Formula  Space group  Case  Functional  Remark  Result  measured
Zn$_3$Mo$_2$O$_9$  P2$_1$/m  -  r2SCAN+U  -  average volume per atom 15 Å³ per atom  volume = 14.68 Å³/atom (diffraction)
Ba3Zn4  Cmcm  -  r²SCAN  -  magnetic moment 0.0 μ_B/atom  -
RbAgSn  I4/mmm  -  r²SCAN  -  average volume per atom 33 Å³ per atom  -
monoclinic GdNbO$_4$  -  -  r²SCAN  without scattering by spins  κ$_{ph}$,a (300 K, r2SCAN BTE) 4.93 W/mK; lattice thermal conductivity along the b axis at 300 K (BTE, r2SCAN) 3.88 W/mK; c-axis phonon thermal conductivity κ$_{ph}$ at T = 300 K (Boltzmann transport equation, r²SCAN meta-GGA) 4.99 W/mK; average lattice thermal conductivity κ$_L$ at 300 K without isotope scattering (Boltzmann transport equation, r2SCAN) 4.68 W/mK; largest eigenvalue of κ$_{lat}$ (r2SCAN, phonon BTE, T = 300 K) 5.23 W/mK  -
Ti$_2$TaC  C2/m  -  r²SCAN  -  incompressibility 171 GPa  -
Cu$_2$BeGeS$_4$  I$\bar{4}$2m  (111) slab  r²SCAN  may be polar  surface energy 0.6 J/m2  -
SrPtZn  Pnma  (101) slab  r²SCAN  -  surface energy 0.7 J/m2  -
V-phase Sc$_2$AlSi$_2$  -  (210) slab  r²SCAN  -  surface energy 1.4 J/m2  -
Sr$_4$MgIn$_3$  R$\bar{3}$m  -  r²SCAN  -  G 18 GPa; modulus of elasticity in tension 45 GPa  -
SrMnTeO$_6$  P312  -  r2SCAN+U  -  theoretical band gap E$_g$ 3.0 eV  -
YNiIn  P$\bar{6}$2m  (11$\bar{2}$1) slab, ISPIN = 1  r²SCAN  -  surface energy 1.2 J/m2  -
Ti$_4$MnBi$_2$  I4/mcm  (210) slab  r2SCAN+rVV10  -  surface energy 1.5 J/m2  -
ZrRh$_3$B  Pm$\bar{3}$m  -  r²SCAN  -  magnetic moment 0.0 μ_B/atom  -
La2C  R-3m  -  r²SCAN  -  crystallographic density D$_x$ 5.68 g/cc; formation energy with respect to competing phases -32 meV atom⁻¹; cohesion energy 5.38 eV/atom; N(E$_F$) 0.62 per eV per atom  -
Pb$_2$SnO$_4$  Pbam  -  r2SCAN+rVV10  -  magnetic moment 0.0 μ_B/atom  -
chalcopyrite MgSnAs2  I-42d  temperature: 300, grain: 20, mass of: As, mass: 121.8  Boltzmann equation in r2SCAN+rVV10, with As's mass set to 121.8  -  orientationally averaged lattice thermal conductivity κ$_{lat}$ with boundary scattering in 20 nm grains and the mass of one element changed (r²SCAN-BTE, T = 300 K) 2.11 W/mK  -
Pb$_7$Zr$_3$O$_{20}$  Cmmm  -  r2SCAN, of the electrons alone, at long wavelengths  -  birefringence 0.112; optical refractive index 2.413  -
Ta$_2$Ga$_3$Al$_3$  P$\bar{4}$m2  -  r²SCAN  -  average volume per atom 16 Å³ per atom  -
Ba$_2$Sc$_2$O$_5$  Pbam  -  HSE  -  theoretical direct band gap 4.32 eV; theoretical band gap including spin-orbit coupling 4.17 eV  -
Hf$_5$C$_4$N  C2/m  -  r2SCAN, with independent particles  -  Im(ñ) of the film at 365 nm 1.63; film RI at 365 nm 2.74  -
matsubaraite (Sr$_4$Ti$_5$Si$_4$O$_{22}$)  C2/m  (110) slab  r²SCAN  -  surface energy 1.2 J/m2  -
beta-zinc tetraborate  -  -  r²SCAN  -  average volume per atom 8 Å³ per atom  -
Mg$_2$GaPN$_4$  Pmn2$_1$  -  r²SCAN  -  formation energy -1.0 eV/atom  -
WSi  P4/nmm  (110) surface  r²SCAN  -  WF 4.5 eV  -
Nb8Fe  Fmmm  -  anisotropic Eliashberg theory in r2SCAN  -  anisotropic Migdal–Eliashberg critical temperature T$_c$ (r²SCAN, SOC-corrected where applicable) 5.1 K  -
MgSc$_2$S$_3$  P$\bar{3}$m1  -  r²SCAN  -  lowest plasma energy ħω_p over all polarisations 1.03 eV; ratio of the second-largest to the largest principal plasma energy 1; α$_{sol}$ (flat surface) 51 %; daylight transmittance at a film thickness of 200 nm 0.00 %; −ε′/ε″ (555 nm) 0.62; spectral reflectance at 555 nm 48 %  -
Tl3S2  Pm  (10-2) surface  r2SCAN+rVV10  -  surface energy 0.3 J/m2  -
Ba$_3$V$_4$O$_{13}$  C2/c  -  r2SCANh  -  theoretical band gap E$_g$ 4.3 eV  -
Sr$_3$Ga$_8$  Immm  (011) slab  r²SCAN  -  surface energy 0.8 J/m2  -
CuHg$_2$BSe$_4$  I$\bar{4}$2m  -  r²SCAN  -  formation energy -0.2 eV/atom  -
chalcopyrite CuInSe$_2$  -  -  HSE  -  theoretical band gap E$_g$ 0.8 eV  band gap = 1.02 eV (chalcopyrite, approximate)
PaCu4Al2  I4/mmm  -  r²SCAN  -  incompressibility 141 GPa  -